orthorhombic Hf2N2S (Immm); DFT-PBEsol (remark: without LO-TO splitting); highest-frequency Γ mode without LO–TO splitting: 678 cm-1
orthorhombic Pb2CdS3 (Immm), (001)-plane biaxial strain: +3%; PET-MAD-S 1.6 (machine-learned potential) (remark: without LO-TO splitting); highest-frequency Γ mode without LO–TO splitting: 231 cm-1
GaN (gallium(III) nitride), (10-10)-plane biaxial strain: +3%; GFN1-xTB (tight binding) (remark: without LO-TO splitting); highest-frequency Γ mode without LO–TO splitting: 424 cm-1 [observed: unstrained GaN (P63mc): highest zone-centre phonon 692 cm⁻¹ (300 K, inelastic x-ray scattering)]
orthorhombic Mg3Te2Se (Immm); DFT (r2SCAN) (remark: without LO-TO splitting); highest-frequency Γ mode without LO–TO splitting: 228 cm-1
CoSb2-type iridium dinitride, (010)-plane biaxial strain: -1.2%; DFT (r2SCAN) (remark: without LO-TO splitting); highest-frequency Γ mode without LO–TO splitting: 918 cm-1
tetragonal Ta2Zr5 (I4/mmm); HISS (remark: without LO-TO splitting); highest-frequency Γ mode without LO–TO splitting: 179 cm-1
orthorhombic ZrPtGeSi (Pmn2_1); PET-OMat-S (machine-learned potential) (remark: without LO-TO splitting); highest-frequency Γ mode without LO–TO splitting: 340 cm-1
hexagonal TiWS2Te2 (P-6m2), uniaxial [11-20] strain of -2%; r²SCAN+rVV10 (remark: without LO-TO splitting); highest-frequency Γ mode without LO–TO splitting: 375 cm-1
1T-platinum(IV) sulfide, strained +2.25% in shear between [1-100] and [0001]; vdW-DF3-opt2 (remark: doubtful: it relaxed to a cell whose proportions differ from the given one's by over 8%; without LO-TO splitting); highest-frequency Γ mode without LO–TO splitting: 328 cm-1 [observed: PtS2 (P-3m1): highest zone-centre phonon 343 cm⁻¹ (film, Raman)]
monoclinic SrCaPb2TeS3 (Pm), at the lattice parameters of SrCaSn2TeS3; DFT (r2SCAN) (remark: without LO-TO splitting); highest-frequency Γ mode without LO–TO splitting: 234 cm-1
rhombohedral Sn5S3Se2 (R-3m); DFT (r2SCAN) (remark: without LO-TO splitting); highest-frequency Γ mode without LO–TO splitting: 222 cm-1
hexagonal MgAu2Al (P6_3/mmc); PET-OMat-S (machine-learned potential) (remark: without LO-TO splitting); highest-frequency Γ mode without LO–TO splitting: 262 cm-1
In5GaP6 (P-4m2); DFT-PBEsol (remark: without LO-TO splitting); highest-frequency Γ mode without LO–TO splitting: 341 cm-1
CsRbScInO4 (P2/m); r²SCAN+D3(BJ) (remark: without LO-TO splitting); highest-frequency Γ mode without LO–TO splitting: 506 cm-1
orthorhombic La2NiZn (Amm2), (001)-plane biaxial strain: -1.5%; PET-OMat-S (machine-learned potential) (remark: without LO-TO splitting); highest-frequency Γ mode without LO–TO splitting: 178 cm-1
rock-salt ScN (Fm-3m), -1.5% biaxial strain in the (110) plane; DFT (r2SCAN) (remark: without LO-TO splitting); highest-frequency Γ mode without LO–TO splitting: 348 cm-1 [observed: ScN (Fm-3m): highest zone-centre phonon 340.7 cm⁻¹ (film, spectroscopic ellipsometry)]
tetragonal BeZn3S4 (P-4m2); DFT-PBEsol (remark: without LO-TO splitting); highest-frequency Γ mode without LO–TO splitting: 562 cm-1
BaZn3O4 (Cmmm); HSE12s (remark: without LO-TO splitting); highest-frequency Γ mode without LO–TO splitting: 637 cm-1
monoclinic Al2Ga2S5Se (C2); DFT (r2SCAN) (remark: without LO-TO splitting); highest-frequency Γ mode without LO–TO splitting: 395 cm-1
monoclinic Au2Al (P2_1/m); hybrid DFT (HSE06) (remark: without LO-TO splitting); highest-frequency Γ mode without LO–TO splitting: 290 cm-1
orthorhombic Pd4Au (Immm), +1.5% biaxial strain parallel to (010), zero out-of-plane strain; PET-OMAD-S (machine-learned potential) (remark: without LO-TO splitting); highest-frequency Γ mode without LO–TO splitting: 194 cm-1
InAlP2 (I-42d); GFN1-xTB (tight binding) (remark: without LO-TO splitting); highest-frequency Γ mode without LO–TO splitting: 406 cm-1
cubic InGeSb (P2_13); DFT (r2SCAN) (remark: without LO-TO splitting); highest-frequency Γ mode without LO–TO splitting: 184 cm-1
Pb2Sn2HgSe5 (Cm), on the lattice of Pb2Sn2HgS5; DFT (r2SCAN) (remark: without LO-TO splitting); highest-frequency Γ mode without LO–TO splitting: 227 cm-1